Na2PbMnP2O8 in P-3m1; r²SCAN; largest local spin magnetic moment μ$_{spin}$: 4.564 Bohr magnetons
trigonal GaFeRbF$_6$ in P312, strained +2.4% in shear between [0001] and [1$\bar{1}$00]; rSCAN; largest local spin magnetic moment μ$_{spin}$: 3.617 Bohr magnetons
trigonal Mn$_3$Mg$_3$Se$_2$Te$_4$ in P3m1; TASK; largest local spin magnetic moment μ$_{spin}$: 4.570 Bohr magnetons
SrCaNi4F12 in C2/m, +2% biaxial strain in the (001) plane; HSE; largest local spin magnetic moment μ$_{spin}$: 1.793 Bohr magnetons; energy relative to the unstrained structure: 3.012 meV/atom; mean biaxial stress (tension positive): 1.978 GPa
monoclinic HgMn$_4$S$_4$Te in Cm, in the unit cell of Cd$_4$HgS$_4$Te; GGA-PBEsol; largest local spin magnetic moment μ$_{spin}$: 4.403 Bohr magnetons
triclinic FeCuCl$_3$Br in P1; HSE; largest local spin magnetic moment μ$_{spin}$: 3.987 Bohr magnetons
triclinic PtNi$_3$La$_4$O$_{10}$ in P$\bar{1}$; HSEsol; largest local spin magnetic moment μ$_{spin}$: 1.707 Bohr magnetons
trigonal CrLiTe$_2$ in P$\bar{3}$m1, parallel (FM) spin order; r2SCAN+SOC; largest local spin magnetic moment μ$_{spin}$: 3.280 Bohr magnetons; maximum absolute m$_{orb}$ over all atomic sites: 0.031 Bohr magnetons [experiment: CrLiTe2 (P-3m1): ordered moment 2.36 μB (for Cr, 4 K, neutron powder diffraction)]
rhombohedral BiOsCa$_2$O$_6$ in R$\bar{3}$, -1% (0001) biaxial strain; GGA-PBEsol; largest local spin magnetic moment μ$_{spin}$: 1.918 Bohr magnetons; energy relative to the unstrained structure: -0.057 meV/atom; mean biaxial stress (tension positive): -2.753 GPa
monoclinic VAlO$_3$ in C2/m, up-up-down spin configuration; HSE; largest local spin magnetic moment μ$_{spin}$: 1.818 Bohr magnetons
trigonal NiMnTe$_2$O$_8$ in P$\bar{3}$m1, in the unit cell of MnNiSe$_2$O$_8$; HSE; largest local spin magnetic moment μ$_{spin}$: 4.494 Bohr magnetons
CsMoBr6 in R-3m; GGA-PBEsol; largest local spin magnetic moment μ$_{spin}$: 0.872 Bohr magnetons
rhombohedral AgPrO$_3$ in R$\bar{3}$c; SOGGA (remark: doubtful: the run may have ended in a false, metastable or unconverged electronic or spin state); largest local spin magnetic moment μ$_{spin}$: 0.000 Bohr magnetons
monoclinic C$_4$H$_{12}$Br$_4$CuN$_2$ in C2/c; HISS; largest local spin magnetic moment μ$_{spin}$: 0.608 Bohr magnetons
ReTe2Cl12 in P-1, +2.4% uniaxial strain along [001]; r2SCAN+rVV10; largest local spin magnetic moment μ$_{spin}$: 2.396 Bohr magnetons; energy relative to the unstrained structure: 0.730 meV/atom; uniaxial tensile stress (negative in compression): 0.475 GPa
rhombohedral VMgN$_2$ in R$\bar{3}$m, ↑↓↑↓ spin stacking of (11$\bar{2}$0) planes; HISS; largest local spin magnetic moment μ$_{spin}$: 0.850 Bohr magnetons
monoclinic HfCrNaTe$_4$ in Cm, ↑↓↑↓ spin stacking of (110) planes; HSE; largest local spin magnetic moment μ$_{spin}$: 3.408 Bohr magnetons
orthorhombic Ir$_2$FeCr in Pmmm, ε$_{biax}$ = +3% in the (001) plane, all other strains zero; HSE (remark: doubtful: the run may have ended in a false, metastable or unconverged electronic or spin state); largest local spin magnetic moment μ$_{spin}$: 3.519 Bohr magnetons
orthorhombic NiRh$_2$Cs$_2$S$_4$ in Cmcm; SCAN+rVV10; largest local spin magnetic moment μ$_{spin}$: 0.755 Bohr magnetons
monoclinic MnMg$_2$Cl$_6$ in C2/m, FM; rev-vdW-DF2; largest local spin magnetic moment μ$_{spin}$: 4.424 Bohr magnetons
orthorhombic NiRbCsF$_5$ in Imm2; HSE; largest local spin magnetic moment μ$_{spin}$: 0.830 Bohr magnetons
YUO4 in P4/mmm, +2.4% biaxial strain in the (001) plane; HSE; largest local spin magnetic moment μ$_{spin}$: 1.008 Bohr magnetons
triclinic C$_{12}$H$_{10}$CuN$_{12}$ in P$\bar{1}$, -0.75% (001) biaxial strain; rVV10; largest local spin magnetic moment μ$_{spin}$: 0.616 Bohr magnetons; energy relative to the unstrained structure: 0.113 meV/atom; mean biaxial stress (tension positive): -0.243 GPa
tetragonal VCs$_2$Br$_4$I$_2$ in I4/mmm; PBEsol+SOC; largest local spin magnetic moment μ$_{spin}$: 1.169 Bohr magnetons; maximum absolute m$_{orb}$ over all atomic sites: 0.125 Bohr magnetons
monoclinic C$_4$H$_{16}$Cl$_4$FeN$_2$ in P2$_1$/c, P = 1 GPa; rVV10; largest local spin magnetic moment μ$_{spin}$: 3.351 Bohr magnetons
cubic dipotassium hexachlororhenate; GGA-PBEsol (remark: not the ground state); largest local spin magnetic moment μ$_{spin}$: 2.292 Bohr magnetons; median optical excitation energy: 7.952 eV [experiment: ordered moment 2.6 μB (for Re, 4.2 K)]
CrGaSe3 in P21/m, spins ferromagnetic; TM; largest local spin magnetic moment μ$_{spin}$: 2.986 Bohr magnetons
orthorhombic WFeO$_4$Cl in Pmmn, ↑↓↑↓ spin order; rMS-RPBEl; largest local spin magnetic moment μ$_{spin}$: 4.040 Bohr magnetons; relative energy ΔE (FM start = 0): -11.35 meV per Fe atom
rhombohedral UGd$_6$O$_{12}$; HISS; largest local spin magnetic moment μ$_{spin}$: 6.846 Bohr magnetons
monoclinic SnCr$_2$Ag$_2$S$_6$ in C2/m, C2/m ordered phase, 67% dissimilar pairs; HSE; largest local spin magnetic moment μ$_{spin}$: 3.033 Bohr magnetons
monoclinic ordered FeIn$_{0.5}$Ga$_{1.5}$Se$_4$ in C2, FM; r²SCAN; largest local spin magnetic moment μ$_{spin}$: 3.255 Bohr magnetons
Ca2MnI6 in P-31m, at 1 GPa; MVS; largest local spin magnetic moment μ$_{spin}$: 4.504 Bohr magnetons